Simulation summary

Calculations on Pt2B [P63/mmc] with r2SCAN yield a mean atomic volume of 13 Å^3/atom.
With PBEsol, we obtain for ZrCu2Sn [Fm-3m] a mean atomic volume of 16 Å^3/atom.
With LDA, we obtain for Mg2GeSiP4 [I-4] a mean atomic volume of 21 Å^3/atom.
Calculations on anatase TiO2 (ε_biax = +2% in the (100) plane) with PBEsol yield a mean atomic volume of 12 Å^3/atom. When unstrained TiO2 (I41/amd) is measured, the volume is 11.17 Å³/atom (diffraction).